DFT results

- MgCd₅ZnTe₇ in R3m: DFT-HSE06 computed largest gap near E_F 1.639 eV, computed HOMO-LUMO gap 1.639 eV
- GeS₂ in Pc, Pb_Ge (site 1 of 6), 1 in every 12 substituted: GW (G₀W₀@r²SCAN) computed largest gap near E_F 2.632 eV, computed HOMO-LUMO gap 2.632 eV; vs experimental value: undoped GeS2 (amorphous): optical gap = 3.15 eV
- KNaHgTe₂ in I4̄m2, Hg_Te×, 25 atoms/cell: DFT-HSE06 computed largest gap near E_F 1.100 eV, computed HOMO-LUMO gap 1.100 eV
- Cs₃Au₂I in P4/mmm, Cl_I, 1 in every 4 substituted: rMS-RPBEl computed largest gap near E_F 2.006 eV, computed HOMO-LUMO gap 2.006 eV
- B₃N₂P in C222, N_P×, 24 atoms/cell: HISS computed largest gap near E_F 3.581 eV, computed HOMO-LUMO gap 3.581 eV
- CuHg₂GaSe₄ in I4̄2m: HSEsol computed largest gap near E_F 0.367 eV, computed HOMO-LUMO gap 0.367 eV
- BaH2O7Br2 in C2/c: DFT-PBEsol computed largest gap near E_F 4.065 eV, computed HOMO-LUMO gap 4.065 eV
- Cs₂NaVO₄ in P2₁/m, Cuᵢ×, 32 atoms/cell: DFT-HSE06 computed largest gap near E_F 3.360 eV, computed HOMO-LUMO gap 0.198 eV, net magnetic moment of the simulation cell (spin only) 1 Bohr magnetons, maximum local spin moment 0.381 Bohr magnetons
- Bi₃InS₆ in Cmc2₁: DFT-HSE06 computed largest gap near E_F 2.095 eV, computed HOMO-LUMO gap 2.095 eV
- Ca₃SbBr₃ in Pm3̄m, Si_Sb, 1 in every 4 substituted: DFT-HSE06 computed largest gap near E_F 2.036 eV, computed HOMO-LUMO gap 0.000 eV
- C54 RuAl₂, Na_Al, 1 in every 32 substituted: DFT-HSE06 computed largest gap near E_F 0.430 eV, computed HOMO-LUMO gap 0.000 eV; vs experimental value: undoped RuAl2 (Fddd): band gap = 0.3 eV (polycrystal, 95% dense, Arrhenius fit of resistivity above 500 K)
- HfBr₂I₂ in P2/c, V_Hf×, 30 atoms/cell: DFT (LDA) computed largest gap near E_F 0.871 eV, computed HOMO-LUMO gap 0.871 eV